crystal	symmetry	case	theory	remark	result	experiment
monoclinic C4 Si3 Ta1	Cm	-	GGA-PBEsol	-	heat of formation 0.37 eV/atom	-
CuAu-ordered Ga0.5Al0.5N	-	+2% (001) biaxial strain	vdW-DF	-	volume per atom 11.8 Å^3/atom	-
tetragonal Ge1 Sc2 Te4	I-4m2	-	LAK	doubtful: it includes the strain energy of another functional's geometry	heat of formation -0.73 eV/atom	-
BP	P63/mmc	-	SevenNet-l3i5 (machine-learned potential)	doubtful: it includes the strain energy of another functional's geometry	heat of formation -0.06 eV/atom	BP (cubic, F-43m): formation enthalpy = -29 kcal/mol (295 K, from violet phosphorus)
WS2	P63/mmc	+3% biaxial strain in the (0001) plane	HSE06@PBE	-	theoretical electronic band gap 1.18 eV	unstrained WS2 (P63/mmc): band gap = 1.35 eV (indirect)
orthorhombic Cr1 Ge2 S3	Immm	uniaxial [001] strain of +2.4%	r2SCAN+rVV10	-	density of states within about 0.2 eV of the Fermi energy 0.248 states/eV per atom; spin polarization near EF 99.71 %; maximum spin magnetic moment on a single atom 3.709 Bohr magnetons	-
monoclinic ordered Mg0.25Zn0.75S	Pm	-	GGA-PBEsol	-	volume per atom 20.1 Å^3/atom	-
monoclinic S1 Se1 Sn1	Pc	-	GGA-PBEsol	-	heat of formation -0.29 eV/atom	-
Ba2SrO3	P-3m1	-	GGA-PBE	-	low-frequency dielectric constant 42.3	-
rhombohedral Be1 Mg3 S3 Se1	R3m	-	PET-OMAD-S (machine-learned potential)	-	softest optical mode frequency at q = 0 (negative if unstable) 36.78 cm^-1	-
orthorhombic Al3 Ga1 Mn1 O7	Cmme	-	PBE+U	-	heat of formation -2.65 eV/atom	-
orthorhombic S4 Sn1 Sr2	Ama2	-	r²SCAN	-	first-shell S bond distance (max.) 2.426 Å	-
hexagonal Be3 O4 Sr1	P-62c	-	GGA-PBE	-	cell parameter a 4.627 Å; c 8.996 Å; volumetric mass density 3.557 g cm⁻³; mean nearest-neighbor separation 1.710 Å	a = 4.596, c = 8.93 Å (diffraction)
ilmenite-type MnSnO3	-	-	GGA-PBEsol	-	theoretical minimum vertical band gap 0.216 eV	-
baddeleyite-type TiO2	P2_1/c	-	GGA-PBEsol	-	volume per atom 9.6 Å^3/atom	volume = 8.68 Å³/atom (diffraction)
orthorhombic Au1 Gd1 Ge3	Cmmm	-	PBE+U	-	net magnetization 0.00 μB/atom	-
orthorhombic As2 K2 Ni1	Cmcm	-2.4% (100) biaxial strain	DFT-LDA	-	volume per atom 23.7 Å^3/atom	unstrained As2 K2 Ni1 (Cmcm): volume = 26.32 Å³/atom (diffraction)
Na3FeO4	Pmn21	-	HSE03	-	maximum spin magnetic moment on a single atom 2.489 Bohr magnetons	-
tetragonal PbTiO3	P4mm	-	r²SCAN	-	theoretical minimum vertical band gap 2.562 eV	-
orthorhombic Al2 Ti1	Cmmm	-	optB88-vdW	without LO-TO splitting	top zone-centre optical mode 335 cm^-1	-
orthorhombic Ga1 N8 Sc5 Y2	C222	-	optB86b-vdW	-	volume per atom 12.0 Å^3/atom	-
tetragonal Br4 Cl2 Cs2 Sn1	I4/mmm	-	GGA-PBEsol	-	heat of formation -1.47 eV/atom	-
Ge2Bi2Se2Te3	Cm	-	MACE-MPA-0 (machine-learned potential)	-	softest optical mode frequency at q = 0 (negative if unstable) -98.52 cm^-1	-
Sc3AlN4	Pmmm	-	GGA-PBE	doubtful: it includes the strain energy of another functional's geometry	total energy with respect to the I4/mmm-ordered phase -16.95 meV per atom	-